Zn2TiO4 (P4322) by DFT-r2SCAN → mean linear thermal expansion coefficient at 300 K within the full quasi-harmonic approximation (r2SCAN) 8.9 ×10⁻⁶ K⁻¹, proportion of the positive part of the thermal expansion coefficient α at 300 K cancelled by phonons with Grüneisen parameter γ < 0, from the r2SCAN functional 0.00 % [expt.: Zn2TiO4 (alloy, Fd-3m): linear thermal expansion coefficient 11.7 10⁻⁶/K (293 to 1298 K, high-temperature powder XRD)]
Hf3Nb2Ga3 (P63/mcm) by DFT-r2SCAN → mean linear thermal expansion coefficient at 300 K within the full quasi-harmonic approximation (r2SCAN) 7.6 ×10⁻⁶ K⁻¹, proportion of the positive part of the thermal expansion coefficient α at 300 K cancelled by phonons with Grüneisen parameter γ < 0, from the r2SCAN functional 0.00 %, lowest principal thermal expansivity at 300 K from r²SCAN 6.2 ×10⁻⁶ K⁻¹, maximum coefficient of linear thermal expansion in any direction at 300 K (r2SCAN) 7.9 ×10⁻⁶ K⁻¹
perovskite GdScO3 by DFT-r2SCAN → mean linear thermal expansion coefficient at 300 K within the full quasi-harmonic approximation (r2SCAN) 7.9 ×10⁻⁶ K⁻¹, proportion of the positive part of the thermal expansion coefficient α at 300 K cancelled by phonons with Grüneisen parameter γ < 0, from the r2SCAN functional 0.00 % [expt.: linear thermal expansion coefficient 10.9 10⁻⁶/K (orthorhombic perovskite, single crystal)]
Zr2InN (P63/mmc, no. 194) by DFT-r2SCAN → mean linear thermal expansion coefficient at 300 K within the full quasi-harmonic approximation (r2SCAN) 8.5 ×10⁻⁶ K⁻¹, proportion of the positive part of the thermal expansion coefficient α at 300 K cancelled by phonons with Grüneisen parameter γ < 0, from the r2SCAN functional 0.00 %
melilite-type Sr2ZnGe2O7 by DFT-r2SCAN → mean linear thermal expansion coefficient at 300 K within the full quasi-harmonic approximation (r2SCAN) 10.9 ×10⁻⁶ K⁻¹, proportion of the positive part of the thermal expansion coefficient α at 300 K cancelled by phonons with Grüneisen parameter γ < 0, from the r2SCAN functional 0.00 %
C40 TaGe2 by DFT-r2SCAN → mean linear thermal expansion coefficient at 300 K within the full quasi-harmonic approximation (r2SCAN) 9.8 ×10⁻⁶ K⁻¹, proportion of the positive part of the thermal expansion coefficient α at 300 K cancelled by phonons with Grüneisen parameter γ < 0, from the r2SCAN functional 0.00 %